Simulation summary

Task: estimate the PBEsol result for Au2Pt7 (No. 162) (remark: without LO-TO splitting).
Answer: highest-frequency Γ mode without LO–TO splitting 165 1/cm

Q: What does LDA give for Ru2CuAl (P4/mmm) (remark: without LO-TO splitting)?
A: The highest-frequency Γ mode without LO–TO splitting is 366 1/cm.

Q: What does PBEsol give for Rh4Zn3Sb (I4/mmm) (remark: without LO-TO splitting)?
A: The highest-frequency Γ mode without LO–TO splitting is 230 1/cm.

Q: What does SevenNet-l3i5 (machine-learned potential) give for YAsO4 (P21/c) (remark: without LO-TO splitting)?
A: The highest-frequency Γ mode without LO–TO splitting is 765 1/cm.
Experiment gives YAsO4 (I41/amd) a highest zone-centre phonon of 896 cm⁻¹ (Raman).

Q: What does PBEsol give for IrAgPtNiAl4 (Pmmm) (remark: without LO-TO splitting)?
A: The highest-frequency Γ mode without LO–TO splitting is 402 1/cm.

Task: estimate the PET-OMat-S (machine-learned potential) result for Na2Li2RhO4 (C2/m) (remark: without LO-TO splitting).
Answer: highest-frequency Γ mode without LO–TO splitting 591 1/cm

Q: What does MACE-MPA-0 (machine-learned potential) give for IMgPZn (No. 25) (remark: without LO-TO splitting)?
A: The highest-frequency Γ mode without LO–TO splitting is 348 1/cm.

Q: What does PET-OMat-S (machine-learned potential) give for As2GaIn4P3 (No. 44) (remark: without LO-TO splitting)?
A: The highest-frequency Γ mode without LO–TO splitting is 331 1/cm.

Task: estimate the MACE-MPA-0 (machine-learned potential) result for Nb4TaC4 (I4/m) (remark: without LO-TO splitting).
Answer: highest-frequency Γ mode without LO–TO splitting 667 1/cm

Task: estimate the SevenNet-0 (machine-learned potential) result for AuGaSe2 (No. 115) (remark: without LO-TO splitting).
Answer: highest-frequency Γ mode without LO–TO splitting 204 1/cm

Q: What does LDA give for AuGaS2 (No. 122) (remark: without LO-TO splitting)?
A: The highest-frequency Γ mode without LO–TO splitting is 368 1/cm.

Q: What does MACE-MPA-0+D3(BJ) (machine-learned potential) give for Cu2ScTe4Y (No. 10) (remark: without LO-TO splitting)?
A: The highest-frequency Γ mode without LO–TO splitting is 220 1/cm.

Q: What does PBEsol give for Cu4GeLa2Sb3 (No. 115) (remark: without LO-TO splitting)?
A: The highest-frequency Γ mode without LO–TO splitting is 219 1/cm.

Task: estimate the LDA result for H8Si (No. 119) (under an applied pressure of 2 GPa) (remark: without LO-TO splitting).
Answer: highest-frequency Γ mode without LO–TO splitting 4049 1/cm

Q: What does PET-OMat-S (machine-learned potential) give for CuPt3Au3In3 (P3m1) (remark: without LO-TO splitting)?
A: The highest-frequency Γ mode without LO–TO splitting is 182 1/cm.

Task: estimate the rigid-ion Morse (force field) result for MgO5Sr4 (No. 87) (remark: without LO-TO splitting).
Answer: highest-frequency Γ mode without LO–TO splitting 485 1/cm

Task: estimate the PET-OMat-S (machine-learned potential) result for Na2SnMoN4 (I-4) (remark: without LO-TO splitting).
Answer: highest-frequency Γ mode without LO–TO splitting 892 1/cm

Q: What does r2SCAN give for thallium hexafluoroantimonate (No. 148) (remark: without LO-TO splitting)?
A: The highest-frequency Γ mode without LO–TO splitting is 644 1/cm.

Q: What does PBEsol give for Cu3La4Rh (No. 25) (remark: without LO-TO splitting)?
A: The highest-frequency Γ mode without LO–TO splitting is 146 1/cm.

Q: What does r2SCAN give for LuCuO2 (P63/mmc) (remark: without LO-TO splitting)?
A: The highest-frequency Γ mode without LO–TO splitting is 747 1/cm.

Task: estimate the vdW-DF3-opt2 result for Ca2HfO4 (I4/mmm) (remark: without LO-TO splitting).
Answer: highest-frequency Γ mode without LO–TO splitting 670 1/cm

Q: What does MACE-MPA-0 (machine-learned potential) give for Zr3Ru2Pt (P4/mmm) (remark: without LO-TO splitting)?
A: The highest-frequency Γ mode without LO–TO splitting is 205 1/cm.

Task: estimate the PET-OMat-S (machine-learned potential) result for Co5Cu2 (No. 71) (remark: without LO-TO splitting).
Answer: highest-frequency Γ mode without LO–TO splitting 266 1/cm

Q: What does PET-OMat-S (machine-learned potential) give for Ru3W (No. 44) (remark: without LO-TO splitting)?
A: The highest-frequency Γ mode without LO–TO splitting is 213 1/cm.

Task: estimate the PBEsol result for KLiNb2Se6 (No. 146) (remark: without LO-TO splitting).
Answer: highest-frequency Γ mode without LO–TO splitting 291 1/cm

Q: What does PBEsol give for As2Ga3LiSe2 (No. 115) (remark: without LO-TO splitting)?
A: The highest-frequency Γ mode without LO–TO splitting is 374 1/cm.

Q: What does PET-OMAD-S+D3(BJ) (machine-learned potential) give for C7H3IN4 (P21) (at 4.5 GPa) (remark: without LO-TO splitting)?
A: The highest-frequency Γ mode without LO–TO splitting is 3156 1/cm.

Task: estimate the MACE-MPA-0 (machine-learned potential) result for Ca2TeSe2 (I4/mmm) (remark: without LO-TO splitting).
Answer: highest-frequency Γ mode without LO–TO splitting 191 1/cm

Q: What does PET-OMat-S (machine-learned potential) give for Ni4Pt4Ta (No. 139) (remark: without LO-TO splitting)?
A: The highest-frequency Γ mode without LO–TO splitting is 211 1/cm.

Task: estimate the SevenNet-l3i5 (machine-learned potential) result for Ag2CuO4P (No. 1) (remark: without LO-TO splitting).
Answer: highest-frequency Γ mode without LO–TO splitting 949 1/cm

Task: estimate the LDA result for sudovikovite (platinum diselenide) (remark: without LO-TO splitting).
Answer: highest-frequency Γ mode without LO–TO splitting 221 1/cm

Task: estimate the PBEsol result for Ag2GaInO4 (No. 164) (remark: without LO-TO splitting).
Answer: highest-frequency Γ mode without LO–TO splitting 659 1/cm